- tetragonal W4Mo3 (I4/mmm): r2SCAN-L (remark: doubtful) density of states within about 0.2 eV of the Fermi level 0.476 states/eV per atom
- trigonal cesium hexafluoroplatinate(IV) (P-3m1), +1.5% shear, axes [1-100] and [11-20]: r2SCAN energy relative to the unstrained cell 0.182 meV/atom, shear stress 0.210 GPa
- CuTiF6 (I4/m): PBEsol calculated band gap 0.00 eV
- tetragonal LiAgAlInS4 (I-4), +0.75% shear, axes [001] and [100]: HSE06 mean electron effective mass 0.29 m_e
- orthorhombic uranium diantimonide (Pnma): HSE06 calculated band gap 0.00 eV; vs measured: USb2 (P4/nmm): band gap 0 eV (a metal, no gap)
- monoclinic Mo2TiPtSe8 (P2/m), at a pressure of 2 GPa: GFN1-xTB (tight binding) (remark: doubtful: it relaxed to a cell whose proportions differ from the given one's by over 8%) density of states within about 0.4 eV of the Fermi level 1.106 states/eV per atom
- tetragonal LiCa2RuO6 (I4/m), under uniaxial strain of +1.6% in the [110] direction: AM05 net magnetic moment 0.06 μB/atom
- orthorhombic Hf2WC2N (Imm2): PET-MAD-S 1.6 (machine-learned potential) bulk modulus 259 GPa
- LuCoNiAs2 (P4/nmm), on the lattice of LaCoNiAs2: r2SCAN mean distance to the nearest neighbour 2.539 Å, mean distance from the Lu site to its 18 nearest neighbours 3.223 Å
- tetragonal SrLaRu2Pb2 (P4mm), using the SrLaRu2Ge2 cell parameters: r2SCAN+SOC density of states within about 0.2 eV of the Fermi level 0.853 states/eV per atom
- hcp cobalt (P63/mmc), under uniaxial strain of -0.8% in the [1-100] direction: PBEsol+SOC density of states within about 0.2 eV of the Fermi level 0.862 states/eV per atom, largest spin moment on one atom 1.550 μB, largest orbital moment on one atom, in size 0.067 μB; vs measured: unstrained Co (P63/mmc): ordered moment 1.71 μB (powder, for Co)
- trigonal NaPdAu3C6N6 (P312), at a pressure of 8 GPa: MACE-MPA-0 (machine-learned potential) volume 14.2 Å³/atom
- trigonal TiTaNbMo6 (P312), +1.5% isotropic strain within the (0001) plane: MACE-MPA-0 (machine-learned potential) volume 16.4 Å³/atom
- BaSrZnLaTe4 (P2/m): HSE06 calculated band gap 0.00 eV
- Sc3TiSn2N2 (P3m1): mBEEF density of states within about 0.2 eV of the Fermi level 0.386 states/eV per atom
- trigonal AlSiSb (P3m1), +3% isotropic strain within the (11-20) plane: r2SCAN (remark: doubtful: the gap is so narrow that the bands may be crossed or inverted) calculated band gap 0.06 eV
- Na2InBiI6 (R3), +0.5% biaxial strain in the (0001) plane: CHGNet 0.3.0 (machine-learned potential) energy relative to the unstrained cell 0.049 meV/atom, mean in-plane stress, positive in tension 0.037 GPa
- monoclinic NbWMoSe6 (Cm), -2% isotropic strain within the (010) plane: rVV10 density of states within about 0.2 eV of the Fermi level 0.443 states/eV per atom, energy relative to the unstrained cell 6.369 meV/atom, mean in-plane stress, positive in tension -2.454 GPa
- orthorhombic V2Fe3Ni3 (Pmmm): PBEsol (remark: doubtful) density of states within about 0.2 eV of the Fermi level 0.586 states/eV per atom, spin polarisation near the Fermi level -66.77 %, largest spin moment on one atom 1.984 μB
- monoclinic VPtGe (P21/m): MS-PBEl calculated band gap 0.00 eV
- tetragonal Ag5Zn3 (P4/mmm): r2SCAN density 9.479 g/cm³, mean distance to the nearest neighbour 2.769 Å, lattice constant a 2.860 Å, lattice constant c 15.75 Å, mean distance from the Zn site to its first shell of neighbours 2.792 Å
- Ni2Cu3Ag3Al2 (Pm): MACE-MPA-0 (machine-learned potential) formation energy 0.08 eV/atom
- monoclinic YSO (Cm): SCAN+rVV10 hole mass (harmonic mean over directions) 1.337 m_e
- trigonal ordered Hf0.6Ti0.4Se1.4Te0.6 (P3m1): r2SCAN+rVV10 volume 25.7 Å³/atom
- tetragonal Co2PtPd (P4/mmm), +1% [001] uniaxial strain, lateral dimensions fixed: PBEsol net magnetic moment 1.11 μB/atom
- Pd8Ag (I4/mmm): PBEsol (remark: without LO-TO splitting) highest zone-center phonon frequency 198 cm-1
- HAlS2 (Pmn21): r2SCAN+D3(BJ) median energy of the optical transitions 7.550 eV
- A15 V3Pt (Pm-3n): r2SCAN density of states within about 0.2 eV of the Fermi level 1.373 states/eV per atom
- rock-salt YS (Fm-3m): PET-OMat-S (machine-learned potential) longitudinal speed of sound in a polycrystal 5.210 km/s, transverse speed of sound in a polycrystal 2.410 km/s, elastic Debye temperature 292.5 K; vs measured: longitudinal speed of sound 5.79 km/s (from the elastic constants, on a single crystal), transverse speed of sound 3.181 km/s (single crystal, isotropic average of ultrasonic single-crystal elastic constants), Debye temperature 358 K (single crystal, calorimetric, low-temperature specific heat)
- trigonal VTaSiC3 (P3m1), under uniaxial strain of -0.5% in the [1-100] direction: r2SCAN volume 11.9 Å³/atom
- monoclinic C8H18As2O4 (C2/m), at a pressure of 1 GPa: DD-RSH-CAM calculated band gap 7.60 eV
- tetragonal Ba2VInAl2S8 (P-42m): HSE06 shear modulus (Hill average) 16.36 GPa, Young's modulus (Hill average) 41.86 GPa, elastic constant C11 51.72 GPa, elastic constant C12 16.31 GPa, elastic constant C13 15.63 GPa, elastic constant C33 94.88 GPa